First-principles data

monoclinic TaNbAs2P2 (Cm) | PBE | energy of formation: -0.60 eV/atom
WMoSe4 (Pm) | r2SCAN+rVV10 (remark: doubtful: it includes the strain energy of another functional's geometry) | energy of formation: -0.67 eV/atom
orthorhombic Mg4AsBrCl4 (Amm2) | r2SCAN | energy of formation: -1.63 eV/atom
demicheleite-(I) (BiSI) (Pnma) | MACE-MPA-0+D3(BJ) (machine-learned potential) | energy of formation: -0.67 eV/atom; vs expt.: formation enthalpy -116.3 kJ/mol (powder, 298 K, decomposition pressure measurements)